formula  space group  system  theory  average volume per atom [A^3/atom]  experiment
monoclinic TaNb3Se6  Pm  ε_biax = -1% in the (001) plane  DFT (PBEsol)  19.2  -
wurtzite silicon carbide  -  under uniaxial strain of +1% in the [0001] direction  DFT (PBE)  10.6  unstrained SiC (P63mc): volume 10.34 Å³/atom (diffraction)